SnPbTe2 (No. 123), (110) face, 9.6 Å thick; DFT (r2SCAN); conduction band minimum below the vacuum level: 3.75 eV
Bi2Sb4Te9 (P-3m1); r2SCAN+D3(BJ); enthalpy of formation: -0.18 eV atom⁻¹
zircon-type HfSiO4, (110) face, 11.7 Å thick; DFT-PBE; surface energy per unit area: 1.18 J/m^2
InGaP2 (P3m1), (11-20) surface, 10.0 Å film; hybrid DFT (HSE06); calculated bandgap: 2.11 eV [observed: bulk InGaP2 (alloy, F-43m): band gap = 1.9 eV (295 K)]
rock-salt ZrC (No. 225), O dopant on a C site (O_C), on 1 of 16 sublattice sites; DFT-PBE; substitution energy E_sub: -4.32 eV
ZB GaAs, (110) face, 14.2 Å thick; HSE06@PBE; conduction band minimum below the vacuum level: 3.95 eV [observed: electron affinity = 4.07 eV (single crystal, (110) face, photoelectric threshold minus gap)]
CuAgBr2 (P-4m2), Te substituting for Br, 1 in 16; DFT-PBEsol (remark: doubtful); ⟨d_NN⟩ (dopant site, 4-fold coordination): 2.537 Å
Hf2S2TeSe, sheet; PW91 (remark: doubtful: it includes the strain energy of another functional's geometry); ΔE_mix vs. isostructural 2D HfSSe and 2D HfSTe: 1.883 meV per atom
IrPtGeSi (Pmn21), (100) surface, 10.8 Å film; optB86b-vdW; work function Φ: 5.01 eV
Hf3CN2 (No. 12), B dopant on a C site (B_C), on 1 of 5 sublattice sites; PET-OMat-S (machine-learned potential); substitution energy E_sub: 0.75 eV
LuLaO3 (No. 156), (11-20) face, 3.8 Å thick; HSE06@PBE; ionization potential: 5.81 eV
NbMoS4 (P-3m1), neutral S-on-Mo antisite, 36-atom cell; PBE+D3(BJ); average outward displacement of the defect's nearest neighbors: 0.088 Å; maximum host-atom displacement: 0.164 Å
BN (P-6m2); rSCAN (remark: doubtful: it includes the strain energy of another functional's geometry); enthalpy of formation: -1.39 eV atom⁻¹ [observed: BN (hexagonal (graphite-like), P63/mmc): formation enthalpy = -1.32 eV/atom]
L10 NiFe (P4/mmm), (110) surface, 8.7 Å film; DFT (LDA) (remark: doubtful: it includes the strain energy of another functional's geometry); surface energy per unit area: 3.07 J/m^2
ordered Zn0.5Cd0.5S (No. 115); r2SCAN+D3(BJ); V/N: 21.9 Å^3/atom
ordered Al0.25In0.75P (No. 215); CHGNet 0.3.0 (machine-learned potential); transverse wave speed c_T in a polycrystalline solid: 1.352 km s⁻¹; Debye temperature (elastic): 157.2 K